{"formula": "tetragonal H6 Mg2 Sr1", "sg": "P4/mmm, #123", "case": "P = 12 GPa", "xc": "HSE", "cell volume per atom [A^3/atom]": 10.4}
{"formula": "Mg4AuGa", "sg": "I422", "xc": "AM05", "cell volume per atom [A^3/atom]": 19.9}
{"formula": "cubic Ba2 Nb1 O6 Sn1", "sg": "Fm3̄m, #225", "xc": "r²SCAN", "cell volume per atom [A^3/atom]": 14.9}
{"formula": "TiZr2S3Se3", "sg": "P3m1", "xc": "rVV10", "cell volume per atom [A^3/atom]": 23.4}
{"formula": "trigonal Li3 Te2", "sg": "P3̄m1, #164", "xc": "PET-OMAD-S (machine-learned potential)", "cell volume per atom [A^3/atom]": 22.7}
{"formula": "triclinic Cu1 O8 W2 Y1", "sg": "P1̄, #2", "experiment": "Cu1 O8 W2 Y1 (P1): volume 12.59 Å³/atom (diffraction)", "xc": "r²SCAN", "cell volume per atom [A^3/atom]": 12.9}
{"formula": "RbSr2O6At", "sg": "R-3", "xc": "PET-MAD-S 1.6 (machine-learned potential)", "cell volume per atom [A^3/atom]": 17.8}
{"formula": "monoclinic Au1 O2 Pd1", "sg": "P2/m, #10", "xc": "HSE", "cell volume per atom [A^3/atom]": 13.7}
{"formula": "monoclinic silicon disulfide (SiS₂)", "sg": "P2₁/c, #14", "experiment": "SiS2 (I-42d): volume 21.34 Å³/atom (diffraction)", "xc": "HSE06+D3(BJ)", "cell volume per atom [A^3/atom]": 21.8}
{"formula": "monoclinic Hg2 S1 Se3 Te2", "sg": "Cm, #8", "xc": "r²SCAN+D3(BJ)", "cell volume per atom [A^3/atom]": 26.9}
{"formula": "Y3Sc2In2N7", "sg": "I4/mmm", "xc": "HSE12s", "cell volume per atom [A^3/atom]": 13.0}
{"formula": "monoclinic Ba4 P1 Sb3 Zn2", "sg": "Cm, #8", "xc": "HSE", "cell volume per atom [A^3/atom]": 34.3}
{"formula": "W3Zn2CdGa6", "sg": "Fmmm", "xc": "PET-OMAD-S (machine-learned potential)", "cell volume per atom [A^3/atom]": 15.0}
{"formula": "MgY3N", "sg": "Pm-3m", "case": "-1.5% biaxial strain in the (001) plane", "xc": "HSE", "cell volume per atom [A^3/atom]": 22.8}
{"formula": "K3Mg2BiO6", "sg": "C2/m", "xc": "r²SCAN-L", "cell volume per atom [A^3/atom]": 13.7}
{"formula": "tetragonal Al1 Co2 Ta1", "sg": "P4/mmm, #123", "xc": "PET-OMAD-S (machine-learned potential)", "cell volume per atom [A^3/atom]": 12.5}
{"formula": "orthorhombic Ga1 Ge1 Sr2", "sg": "Amm2, #38", "xc": "r²SCAN", "cell volume per atom [A^3/atom]": 29.9}
{"formula": "cubic Co1 Cu4 Nb1", "sg": "F4̄3m, #216", "xc": "HSE", "cell volume per atom [A^3/atom]": 12.4}
{"formula": "monoclinic S1 Sn4 Sr2 Te5", "sg": "C2/m, #12", "xc": "HSE", "cell volume per atom [A^3/atom]": 32.7}
{"formula": "rhombohedral Ba1 Ca3 Ge8", "sg": "R32, #155", "case": "uniaxially strained by -4.5% along [0001]", "xc": "PET-MAD-S 1.6 (machine-learned potential)", "cell volume per atom [A^3/atom]": 24.3}
{"formula": "rhombohedral I6 Na2 Pt1", "sg": "R3̄, #148", "case": "uniaxially strained by -1.5% along [112̄0]", "xc": "PET-OMat-S+D3(BJ) (machine-learned potential)", "cell volume per atom [A^3/atom]": 33.2}
{"formula": "orthorhombic Al1 Ga2 N2 P1", "sg": "Imm2, #44", "case": "(100) biaxial strain, ε = +0.5%", "xc": "GGA-PBEsol", "cell volume per atom [A^3/atom]": 13.8}
{"formula": "orthorhombic Ge2 La1 Si3", "sg": "Imm2, #44", "xc": "SOGGA11", "cell volume per atom [A^3/atom]": 20.1}
{"formula": "monoclinic Au1 Br1 Cl1 I1 Na4", "sg": "P2/m, #10", "case": "uniaxially strained by +0.8% along [001]", "xc": "MACE-MPA-0 (machine-learned potential)", "cell volume per atom [A^3/atom]": 28.6}
{"formula": "tetragonal gallium phosphate (GaPO₄)", "sg": "I4̄, #82", "experiment": "GaPO4 (P3121): volume 12.74 Å³/atom (293 K, diffraction)", "xc": "vdW-DF3-opt2", "cell volume per atom [A^3/atom]": 14.4}
{"formula": "tetragonal lead selenide (PbSe)", "sg": "I4/mmm, #139", "experiment": "PbSe (Fm-3m): volume 28.67 Å³/atom (298 K, diffraction)", "xc": "r²SCAN+rVV10", "cell volume per atom [A^3/atom]": 29.0}
{"formula": "hexagonal Ag1 C2 Na1", "sg": "P6̄m2, #187", "xc": "r²SCAN+D3(BJ)-ATM+SOC", "cell volume per atom [A^3/atom]": 21.3}
{"formula": "orthorhombic In1 La2 Zn1", "sg": "Pmm2, #25", "xc": "GGA-PBEsol", "cell volume per atom [A^3/atom]": 26.5}
{"formula": "monoclinic Cl1 F1 Mg2 O8 Ru2", "sg": "Cm, #8", "xc": "r²SCAN", "cell volume per atom [A^3/atom]": 16.4}
{"formula": "MoNi3", "sg": "P63/mmc", "experiment": "MoNi3 (Pmmn): volume 11.90 Å³/atom (diffraction)", "xc": "r²SCAN", "cell volume per atom [A^3/atom]": 11.6}
{"formula": "monoclinic Cu4 Ge1 Si1 Te6", "sg": "Cm, #8", "xc": "GGA-PBEsol", "cell volume per atom [A^3/atom]": 25.8}
{"formula": "rhombohedral As1 Be1 Cs2 P1 Rb2", "sg": "R3m, #160", "case": "(0001) biaxial strain, ε = +2.25%", "xc": "GGA-PBEsol", "cell volume per atom [A^3/atom]": 39.5}